First-principles data

We ran GGA-PBE on the orthorhombic CsAuO (100) surface (space group No. 63) (8.7 Å thick film) and found that its valence band maximum below the vacuum level is 2.88 eV.

We ran LDA on rock-salt gallium monoarsenide and found that its B0 is 83 GPa. Experimentally, GaAs (cubic, F-43m) has a bulk modulus of 75 GPa.

We ran r²SCAN on the (001) surface of Mg2ZnSi2 (space group P2/c) (10.0 Å film) and found that its calculated electronic band gap is 0.00 eV.

When the point defect Te_Sb (next to 4 Ga) in trigonal In3Ga3As4Sb2 (space group No. 156) (site fraction 1/6) is calculated with PBEsol+D3(BJ) (remark: doubtful: it includes the strain energy of another functional's geometry), the substitution energy is 0.19 eV.

We ran PET-MAD-S 1.6+D3(BJ) (machine-learned potential) on a 2D slab of monoclinic Sn4Se5S3 (space group No. 8) (3 ML) and found that its cleavage energy Ecl is 0.31 J m⁻².

When the point defect Pt_Ti[0] in trigonal TiPt2Se6 (space group No. 164) (36-atom simulation cell) is calculated with PBE+D3(BJ), the electronic density of states near the Fermi level (within about 0.4 eV) is 0.275 states/eV per atom.

We ran GGA-PBEsol on theta-aluminum(III) oxide and found that its average distance between Al and its 4 nearest neighbours is 1.832 Å.

When monoclinic GaAl2InO6 (space group No. 8) is calculated with GGA-PBE, the mass density is 5.074 g cm⁻³, the average nearest-neighbor distance is 1.891 Å, the unit-cell edge length a is 12.25 Å, the unit cell dimension b is 3.055 Å, the lattice parameter c is 6.059 Å and the conventional-cell β is 105.1 deg.

When NbW2GeSi5 (space group Cm) is calculated with TPSS, the electronic density of states near the Fermi level (within about 0.4 eV) is 0.237 states/eV per atom.

We ran GGA-PBEsol on the point defect Nb_Ti in monoclinic titanium orthosilicate (space group No. 5) (site fraction 1/6) (remark: doubtful) and found that its largest atomic spin magnetic moment is 0.246 μB.

We ran PBE+D3(BJ) on a sheet of Ga6TeSe5 (space group Cm) (1 layer) (remark: doubtful) and found that its cleavage energy Ecl is 0.31 J m⁻².

When a 2D slab of MnP2SnS6 is calculated with LDA, the valence band maximum below the vacuum level is 5.37 eV.

When ZnGeBr6 (space group R3) is calculated with PET-MAD-S 1.6+D3(BJ) (machine-learned potential), the frequency of the lowest Γ-point optical mode (negative values denote imaginary frequencies) is 63.48 cm⁻¹.

When the monoclinic RuCo5 (001) surface (space group No. 10) (18.6 Å thick film) is calculated with r²SCAN, the magnetic moment per atom is 1.69 μ_B/atom.

When Si2GeC (space group P-4m2) is calculated with PET-OMAD-S (machine-learned potential), the volume is 15.0 Å³ per atom.

We ran r²SCAN on a sheet of HfZrS4 (space group P2/m) (1 layer) and found that its CBM depth below vacuum is 5.26 eV.

When monoclinic NbWS2Se2 (space group No. 8) is calculated with LDA, the electronic density of states near the Fermi level (within about 0.2 eV) is 0.500 states/eV per atom.

We ran GGA-PBE on CdZnTe2 (space group I-42d) and found that its volume is 33.6 Å³ per atom.

When the orthorhombic Co3Pd (100) surface (space group No. 44) (3.9 Å thick film) is calculated with SevenNet-0 (machine-learned potential), the surface energy per unit area is 2.20 J m⁻².

We ran RPBE on BaCaTiNbO6 (space group P4mm) (remark: doubtful: it includes the strain energy of another functional's geometry) and found that its mixing energy relative to Ba2TiNbO6 and Ca2TiNbO6 in the P4/mmm structure is -0.338 meV per atom.

When CdZn2O3 (space group C2) is calculated with GGA-PBE, the unit-cell edge length a is 10.72 Å, the unit cell dimension b is 4.781 Å, the lattice parameter c is 6.779 Å, the mass density is 5.872 g cm⁻³, the average nearest-neighbor distance is 2.037 Å and the conventional-cell β is 108.5 deg.

When N substituting for S (next to 3 Cd and 1 Zn) in Cd3ZnSeS3 (space group Pmm2) (1 in 12) is calculated with PET-MAD-S 1.6 (machine-learned potential), the substitution energy is 3.39 eV.

We ran PBE+D3(BJ) on WMoS2Se2 (space group Cm) and found that its unit-cell edge length a is 25.50 Å, its unit cell dimension b is 3.215 Å and its lattice parameter c is 5.564 Å.

When K2NiF4-type Sr2VO4 is calculated with r²SCAN, the unit-cell edge length a is 3.796 Å and the lattice parameter c is 12.70 Å. In the lab, Sr2VO4 (I4/mmm) shows a = 3.837, c = 12.569 Å (single crystal, single-crystal diffraction).

When monoclinic Hf2TiSnS8 (space group No. 8) is calculated with vdW-DF-cx (remark: doubtful: the gap is so narrow that the bands may be inverted), the orientationally averaged effective hole mass (harmonic average) is 0.637 m_0.

When the point defect Li_i[0] in wurtzite aluminium nitride (48-atom supercell, referenced to the pure elements) is calculated with r²SCAN, the ΔEf is 4.38 eV.

When a 2D slab of trigonal InGaSe2 (space group No. 156) (2 ML) is calculated with HSE06@PBE, the calculated electronic band gap is 1.67 eV.

When monoclinic HfZrSe2Te2 (space group No. 12) is calculated with PBE+D3(BJ), the electronic density of states near the Fermi level (within about 0.2 eV) is 0.194 states/eV per atom.

When the orthorhombic ScCoSi (010) surface (space group No. 62) (4.0 Å thick film) is calculated with r²SCAN, the electronic density of states near the Fermi level (within about 0.2 eV) is 0.881 states/eV per atom.

When the monoclinic Al2B3N5 (100) surface (space group No. 5) (12.5 Å thick film) is calculated with HSE06@PBE, the CBM depth below vacuum is 1.56 eV.

When the (11-20) surface of CsNiCl3 (space group P63/mmc) (10.6 Å film) is calculated with vdW-DF2, the valence band maximum below the vacuum level is 5.33 eV.

When the zinc-blende ZnTe (110) surface (6.6 Å thick film) is calculated with HSE06, the calculated direct band gap is 2.639 eV. In the lab, bulk ZnTe (sphalerite, F-43m) shows a band gap of 2.2 eV.